Computed values

| Formula | Symmetry | Case | Functional | Remark | Result | measured |
|---|---|---|---|---|---|---|
| Mg$_{2}$STe | I-42d, no. 122 | at a pressure of 2 GPa | HSE06 | - | calculated smallest direct gap 3.544 eV | - |
| BeCd$_{2}$Se$_{3}$ | P3m1, no. 156 | - | r²SCAN | - | lowest optical phonon at the zone centre (negative if imaginary) 22.67 cm⁻¹; mean lattice thermal conductivity at 300 K 2.049 W/(m K); lattice thermal conductivity across the c axis at 300 K 2.125 W/(m K); mean lattice thermal conductivity at 300 K with a single isotope of each element 2.077 W/(m K) | - |
| Mg2Zn3STe4 | R3m | - | MACE-MPA-0+D3(BJ) (machine-learned potential) | - | shear modulus (Hill average) 17.58 GPa; Young's modulus (Hill average) 47.17 GPa; elastic constant C11 79.20 GPa; elastic constant C12 38.30 GPa; elastic constant C13 32.10 GPa; elastic constant C33 84.54 GPa | - |
| IrCu$_{2}$Al | F-43m, no. 216 | - | GGA-PBEsol | - | density of states within about 0.2 eV of the Fermi level 0.355 states/eV per atom; mean Fermi velocity 7.176 10⁵ m/s; elastic constant C11 189.9 GPa; elastic constant C12 203.1 GPa; elastic constant C44 116.0 GPa; Drude plasma energy (mean over directions) 6.513 eV | - |
| InAl$_{2}$NP$_{2}$ | I-4m2, no. 119 | shear strain of +1.5% between the [100] and [001] directions | HSE06 | - | calculated smallest direct gap 1.057 eV | - |
| Gd$_{3}$CsNa$_{2}$S$_{6}$ | C2/m, no. 12 | - | r²SCAN | without LO-TO splitting | highest zone-center phonon frequency 282 cm⁻¹ | - |
| Rb$_{3}$NaH$_{4}$Po$_{4}$ | Imm2, no. 44 | - | HSE06 | - | volume 32.7 Å³ per atom | - |
| AtCl$_{3}$ | Cmc2$_{1}$, no. 36 | shear strain of +3.6% between the [100] and [001] directions | SG4 | - | calculated smallest direct gap 1.250 eV | - |
| Ba$_{2}$MgCdPt$_{4}$In$_{2}$ | C222, no. 21 | - | r²SCAN | - | volume 23.7 Å³ per atom | - |
| Bi$_{4}$Se$_{2}$S | R-3m, no. 166 | - | optB86b-vdW | - | formation energy -0.31 eV per atom | - |
| InAl$_{3}$N$_{4}$ | P3m1, no. 156 | +2.4% isotropic strain within the (0001) plane | HSE06 | - | calculated smallest direct gap 2.709 eV | - |
| Si$_{2}$GeSn | Cm, no. 8 | - | HSE06 | - | formation energy 0.20 eV per atom | - |
| PtS | P42/mmc | at 6 GPa | LDA | - | volume 17.2 Å³ per atom | PtS (P42/mmc) at ambient pressure: volume 18.36 Å³/atom (diffraction) |
| CsInBr$_{2}$ | R-3m, no. 166 | +0.75% isotropic strain within the (0001) plane | GGA-PBEsol | without LO-TO splitting | highest zone-center phonon frequency 87 cm⁻¹ | - |
| RbKNaBi | F-43m, no. 216 | - | HSE06 | - | calculated band gap 0.55 eV | - |
| KAuSe | Cmcm | - | GGA-PBEsol | without LO-TO splitting | highest zone-center phonon frequency 237 cm⁻¹ | - |